Simulation summary

According to PBEsol, BaNbO6Sc2 in No. 155 has an enthalpy of formation of -2.92 eV per atom. At the rVV10 level, Ti2CO2 in I4/mmm shows an enthalpy of formation of -1.28 eV per atom. According to SevenNet-l3i5 (machine-learned potential), La2LuO6Y in No. 6 has an enthalpy of formation of -3.47 eV per atom. According to MACE-MPA-0 (machine-learned potential), CoNi3Pd2 in No. 5 has an enthalpy of formation of 0.08 eV per atom. At the SCAN level, Zn5S3SeTe in Imm2 (remark: doubtful: it includes the strain energy of another functional's geometry) shows an enthalpy of formation of -0.79 eV per atom. According to optB86b-vdW, Hf7Nb2 in No. 187 (remark: doubtful: it includes the strain energy of another functional's geometry) has an enthalpy of formation of 0.08 eV per atom. According to r2SCAN, scandium aluminate (ScAlO3) in No. 161 (remark: doubtful: it includes the strain energy of another functional's geometry) has an enthalpy of formation of -3.58 eV per atom. In the lab, GeO2 (amorphous) shows a formation enthalpy of -539.39 kJ/mol (298 K). According to PBE+D3, germanium oxide (GeO2) in No. 46 (remark: doubtful: it includes the strain energy of another functional's geometry) has an enthalpy of formation of -1.59 eV per atom. According to SCAN, SrCaRu2O6 in I-42m (remark: doubtful: it includes the strain energy of another functional's geometry) has an enthalpy of formation of -2.05 eV per atom. Experimentally, Au2O3 (Fdd2) has a formation enthalpy of -13 kJ/mol, or -0.02695 eV/atom (powder, differential scanning calorimetry of thermal decomposition). At the PBE level, digold trioxide (Au2O3) in No. 43 (remark: doubtful) shows an enthalpy of formation of -0.05 eV per atom. At the MACE-MPA-0 (machine-learned potential) level, Cd3Ga2Zn3 in No. 38 shows an enthalpy of formation of 0.08 eV per atom. According to rev-vdW-DF2, Mo3SSe5 in P3m1 has an enthalpy of formation of -0.51 eV per atom. Measurements on Si3N4 (phase not stated) find a formation enthalpy of -787.8 kJ/mol (298.15 K). According to LDA, willemite-II silicon nitride has an enthalpy of formation of -1.42 eV per atom. As measured, GeS (Pnma) has a formation enthalpy of -69 kJ/mol (298 K). According to r²SCAN+rVV10, rock-salt germanium monosulfide has an enthalpy of formation of -0.23 eV per atom. According to BLYP, PbTh in No. 221 has an enthalpy of formation of -0.14 eV per atom. At the revPBE level, AlLu2O6Sc in No. 87 (remark: doubtful: it includes the strain energy of another functional's geometry) shows an enthalpy of formation of -3.09 eV per atom. According to PBE, BeLa2P2Te in No. 187 has an enthalpy of formation of -1.00 eV per atom. According to SevenNet-0 (machine-learned potential), Eu2OSe in R-3m has an enthalpy of formation of -2.28 eV per atom. At the LDA level, IrPd3Si4 in Pm shows an enthalpy of formation of -0.67 eV per atom. According to MACE-MPA-0 (machine-learned potential), Ga4Pb in No. 125 has an enthalpy of formation of 0.05 eV per atom. According to LDA, Al2AsP in No. 160 has an enthalpy of formation of -0.56 eV per atom. At the MACE-MPA-0 (machine-learned potential) level, Co4NiY in No. 187 shows an enthalpy of formation of -0.14 eV per atom. According to MACE-MPA-0 (machine-learned potential), BaFe2PAs in I4mm has an enthalpy of formation of -0.67 eV per atom. At the PBEsol level, Ni3PtSiTi in No. 156 shows an enthalpy of formation of -0.50 eV per atom.